DFT results

compound  space group  case  functional  remark  result  experiment
InGaO3  R32, no. 155  (11-20)-plane biaxial strain: -0.5%  DFT (PBE)  -  strain energy 0.580 meV/atom; direction-averaged in-plane stress σ_ip (positive for tension) -1.350 GPa  -
alpha-VSO5  -  AFM, alternating (100) planes  PBE+U  doubtful: it includes the strain energy of another functional's geometry  total energy referenced to the ferromagnetically initialised calculation -1.17 meV per V atom  -
dhcp Al  -  initially P63/mmc  DFT-LDA  -  cell volume per atom 15.9 Å3/atom  Al (Fm-3m): volume = 16.41 Å³/atom (diffraction)
NbSe2  -  2D sheet, ε_biax = +1.2% in plane  DFT (PBE)  -  density of states within about 0.2 eV of the Fermi energy 0.931 states/eV per atom; strain energy 3.135 meV/atom; avg. in-plane σ_2D (tension > 0) 1.344 N/m  -
shandite-type Ni3Sn2S2  R-3m, no. 166  at p = 10 GPa  DFT-LDA  -  cell volume per atom 14.1 Å3/atom  Ni3Sn2S2 (R-3m) at ambient pressure: volume = 16.25 Å³/atom (diffraction)
Fe2IrNi2  R-3m  -  MACE-MPA-0 (machine-learned potential)  not the ground state  Voigt–Reuss–Hill shear modulus 71.59 GPa; Hill-averaged Young's modulus 190.0 GPa; elastic modulus C11 318.9 GPa; elastic modulus C12 136.4 GPa; elastic modulus C13 114.0 GPa; elastic modulus C33 286.3 GPa  -
RuCuGa4  Pmmm, no. 47  -  r2SCAN meta-GGA  doubtful: it includes the strain energy of another functional's geometry  heat of formation -0.15 eV/atom  -
cubic CeO2  -  -  DFT (PBEsol)  -  cell volume per atom 13.2 Å3/atom  volume = 13.20 Å³/atom (diffraction)